cadmium(II) telluride (CdTe), (111)-plane biaxial strain: -1% | LC-ωPBE | theoretical smallest direct gap: 6.038 eV; vs experiment: unstrained CdTe (F-43m): band gap = 1.56 eV (bulk)
strontium nitride chloride (Sr$_{2}$NCl) (R$\bar{3}$m), lattice fixed to that of Ba$_{2}$NCl | optB88-vdW | theoretical smallest direct gap: 1.529 eV
CdAlAsS (R3m), on the lattice of CdGaAsS | rSCAN | theoretical smallest direct gap: 1.649 eV
Sn$_{2}$Pb$_{2}$SeTe$_{3}$ (R3m), (0001)-plane biaxial strain: -0.5% | r²SCAN | theoretical smallest direct gap: 0.601 eV
chalcopyrite-type CuPN$_{2}$ | CAM-B3LYP | theoretical smallest direct gap: 6.961 eV
Sc5CuS8 (F-43m) | HSE06 | theoretical smallest direct gap: 2.120 eV
Hf$_{2}$SiGeO$_{8}$ (C222) | LDA | theoretical smallest direct gap: 3.661 eV
ditantalum pentoxide (Ta$_{2}$O$_{5}$) (Pmmn), uniaxial [010] strain of -3% | GGA-PBEsol | theoretical smallest direct gap: 2.961 eV; vs experiment: unstrained Ta2O5 (Amm2): band gap = 4.0 eV (powder, diffuse reflectance)
RbMgN3O6 (R3), on the lattice of CsMgN3O6 | HSE06 | theoretical smallest direct gap: 4.698 eV
SrGeF6 (R-3) | HSEsol+SOC | theoretical smallest direct gap: 8.901 eV | Voigt–Reuss–Hill shear modulus: 10.68 GPa | Young's modulus (Voigt–Reuss–Hill average): 19.06 GPa | C$_{11}$: 18.86 GPa | C$_{12}$: -10.90 GPa | C$_{13}$: 4.06 GPa
rutile-type calcium dibromide (P4$_{2}$/mnm) | GLLB-SC | theoretical smallest direct gap: 7.987 eV
PbZr$_{3}$Ba$_{4}$O$_{12}$ (Im$\bar{3}$m), uniaxial [111] strain of +1.6%, laterally clamped | r2SCANh | theoretical smallest direct gap: 3.627 eV | strain energy: 3.204 meV/atom | stress along the uniaxial loading direction (positive for tension): 4.237 GPa